Computed values

crystal & space group & system & theory & remark & result & expt. \\
\hline
monoclinic Bi₂TiWO₈ & No. 5 & - & PBE & - & a 7.118 Å; b lattice parameter 11.45 Å; length of lattice vector c 5.048 Å & - \\
monoclinic PdSeS & No. 14 & (001)-oriented surface, 11.6 Å thin film & PBEsol & - & mean nearest-neighbour (NN) spacing 2.269 Å; extent of the slab's atomic coordinates along the surface normal 10.59 Å; closest atom–atom distance 2.061 Å & - \\
covellite CuS & - & - & PBE & - & a 3.820 Å; length of lattice vector c 16.54 Å; D_calc 4.556 g/cc; mean nearest-neighbour (NN) spacing 2.215 Å; closest atom–atom distance 2.121 Å & a = 3.792, c = 16.342 Å (hexagonal covellite, 300 K, Guinier powder X-ray diffraction), density = 4.6 g/cm³ (covellite) \\
hexagonal TaMoSe₄ & No. 187 & niobium substituting for tantalum, site fraction 1/4 & rev-vdW-DF2 & - & mean density of states in a window of roughly ±0.4 eV centred on E_F 0.373 states/eV per atom & - \\
hexagonal Mg₂Zr₃O₈ & No. 186 & bismuth substituting for zirconium, site fraction 1/6 & MACE-MPA-0 (machine-learned potential) & - & substitution energy 7.12 eV & - \\
alpha-ZrSi & Pnma & (001) surface, 5.3 Å film & PBEsol & - & E_vac − E_F 4.04 eV & - \\
tetragonal SrAuSi₃ & No. 107 & silver substituting for gold, site fraction 1/5 & r2SCAN & doubtful: it includes the strain energy of another functional's geometry & substitution energy 1.00 eV & - \\
orthorhombic Pt₄Ag₄Mg₃Pb & No. 25 & - & LDA & doubtful: the cell and its end members may not have kept one structure & excess enthalpy over a mechanical mixture of Imma PtAgPb and Imma PtAgMg -13.06 meV per atom & - \\
CaLaCd2 & Fm-3m & (110) surface, 5.4 Å film & PBEsol & - & surface energy σ 0.78 J m-2 & - \\
trigonal K₂Sn₂AsSb & No. 156 & - & PBE & without LO-TO splitting & highest Γ-point phonon frequency 191 1/cm & - \\
rhombohedral KScO₂ & No. 166 & (112̄0)-oriented surface, 9.6 Å thin film & SevenNet-l3i5 (machine-learned potential) & - & surface energy σ 0.81 J m-2 & - \\
tetragonal ThRh₂Si₂ & No. 139 & gallium substituting for silicon, site fraction 1/10 & r2SCAN & - & a 4.119 Å; length of lattice vector c 10.13 Å; average distance from the impurity site to the 5 nearest atoms 2.504 Å; relative change in volume per atom 0.764 % & - \\
chalcopyrite AgGaS2 & I-42d & - & PBEsol & - & a 5.650 Å; length of lattice vector c 10.49 Å; D_calc 4.796 g/cc; mean nearest-neighbour (NN) spacing 2.340 Å; closest atom–atom distance 2.287 Å & a = 5.755, c = 10.28 Å (chalcopyrite, 298 K), density = 4.58 g/cm³ \\
tetragonal IrCuAl₄ & No. 97 & - & r2SCAN & - & mean density of states in a window of roughly ±0.4 eV centred on E_F 0.368 states/eV per atom & - \\
rhombohedral Hf₂Zr₂N₃ & No. 160 & tungsten substituting for hafnium (6-fold site), site fraction 1/8 & r2SCAN & doubtful: it includes the strain energy of another functional's geometry & substitution energy 3.91 eV & - \\
monoclinic HfTiO₄ & No. 12 & - & PBEsol & - & a 12.64 Å; b lattice parameter 3.863 Å; length of lattice vector c 6.738 Å; D_calc 6.127 g/cc; mean nearest-neighbour (NN) spacing 1.904 Å; interaxial angle β in the conventional cell 107.0 deg & HfTiO4 (Pbcn): density = 7.21 g/cm³ \\